| Compound | Symmetry | Case | Functional | Remark | Result | measured |
|---|---|---|---|---|---|---|
| Fe3Ge | Fm-3m | (110) surface, 4.0 Å film | MGGAC | - | vacuum work function 4.59 eV | - |
| PtCu3 | Pm-3m | Ag substituting for Pt, 1 in 8 | DFT-r2SCAN | - | lattice parameter a 3.688 angstrom; mean dopant-site bond length (CN = 12) 2.625 angstrom; relative change in mean atomic volume 0.399 % | - |
| rhombohedral MoB$_2$ | - | Br$_{\mathrm{B}}$ (site 1 of 2), 1 out of 16 | OFR2 | doubtful: it includes the strain energy of another functional's geometry | substitution energy 5.63 eV | - |
| (100) orthorhombic Zn$_5$S$_3$Se$_2$ surface | Imm2, no. 44 | 5.8 Å thin film | DFT-r2SCAN | - | electron affinity 3.43 eV | - |
| rhombohedral AuBi$_2$Te | R$\bar{3}$m, no. 166 | neutral V$_{\mathrm{Te}}$, 28-site supercell, all Δμ = 0 relative to the elemental phases | DFT-PBEsol | doubtful | E$_f$ 0.73 eV | - |
| tetragonal Ti$_4$Zr$_2$CoRh$_5$ | I4/mmm, no. 139 | - | DFT-PBEsol | - | average volume per atom 15.1 Å³ per atom | - |
| PdTl2Br2Cl4 | I4/mmm | (100) surface, 10.4 Å film | SevenNet-l3i5 (machine-learned potential) | - | surface energy per unit area 0.05 J/m^2 | - |
| monoclinic Al$_5$S$_6$ | C2/m, no. 12 | - | DFT-PBEsol | - | electronic density of states near the Fermi level (within about 0.4 eV) 0.244 states/eV per atom | - |
| tetragonal ZrS | I4$_1$md, no. 109 | - | mBJ | - | calculated occupied-unoccupied gap 0.194 eV | - |
| orthorhombic Zr$_2$Ti$_3$N$_5$ | Immm, no. 71 | - | DFT-r2SCAN | - | electronic density of states near the Fermi level (within about 0.4 eV) 0.421 states/eV per atom | - |
| AuI | C2/m | neutral I vacancy, 32-atom cell, I-rich | HSE06+D3(BJ) | doubtful: it includes the strain energy of another functional's geometry | E$_f$ 3.05 eV | - |
| (110) tetragonal NbNi$_4$Al$_5$ surface | P4/mmm, no. 123 | 8.1 Å thin film | DFT-r2SCAN | - | surface energy per unit area 1.86 J/m^2 | - |
| trigonal NbMn$_8$Ru$_3$ | P3m1, no. 156 | neutral Ru$_{\mathrm{Mn}}$ (site 2 of 4), 36-site supercell | DFT-PBEsol | - | electronic density of states near the Fermi level (within about 0.4 eV) 1.132 states/eV per atom | - |
| stannite Cu$_2$ZnGeSe$_4$ | - | Co$_{\mathrm{Cu}}$, 1 out of 8 | DFT-r2SCAN | - | substitution energy 0.58 eV | - |
| tetragonal LaMnSiN | P4/nmm, no. 129 | Fe$_{\mathrm{Mn}}$, 1 out of 8 | DFT-r2SCAN | - | substitution energy -0.25 eV | - |
| rhombohedral La$_2$FeCoO$_6$ | R$\bar{3}$, no. 148 | - | HSE12 | - | maximum site-projected spin moment 4.158 μ_B | - |
| orthorhombic ScNiZn$_4$ | Pmma, no. 51 | Hf$_{\mathrm{Sc}}$, 1 out of 4 | DFT-HSE06 | - | electronic density of states near the Fermi level (within about 0.4 eV) 0.375 states/eV per atom | - |
| tetragonal Ru$_5$GeSi$_4$ | P4/mmm, no. 123 | - | N12 | - | electronic density of states near the Fermi level (within about 0.2 eV) 0.114 states/eV per atom | - |
| orthorhombic WTe$_2$ | Pmn2$_1$, no. 31 | - | r²SCAN+D3(BJ) | - | lattice parameter a 3.499 angstrom; b-axis length 6.271 angstrom; length of lattice vector c 14.25 angstrom; density ρ 9.325 g/cc; average nearest-neighbor distance 2.741 angstrom; average nearest-neighbor distance around Te (CN = 3) 2.763 angstrom | a = 3.496, b = 6.282, c = 14.073 Å (orthorhombic Td, earlier experimental lattice parameter, on the paper's own axes), density = 9.51 g/cm³ (orthorhombic) |
| NiAlNO | P4/nmm | - | DFT-r2SCAN | - | bulk modulus B$_0$ 174 GPa | - |
| Ti8Nb2CrSb5 | C2 | Bi substituting for Sb (next to 2 Nb and 8 Ti), 1 in 10 | DFT-r2SCAN | - | substitution energy 1.06 eV | - |
| FrNaH2 | P4/nmm | - | PET-MAD-S 1.6 (machine-learned potential) | without LO-TO splitting | highest optical phonon frequency at Γ 730 cm^-1 | - |
| monoclinic VPt$_3$S$_4$Se$_4$ | Pm, no. 6 | nanosheet, thickness 1 layer | r²SCAN+D3(BJ) | - | magnetization M 0.08 μB per atom | - |
| tetragonal Pd$_5$Au$_2$Cu | I4/mmm, no. 139 | - | DFT-HSE06 | - | electronic density of states near the Fermi level (within about 0.4 eV) 0.558 states/eV per atom | - |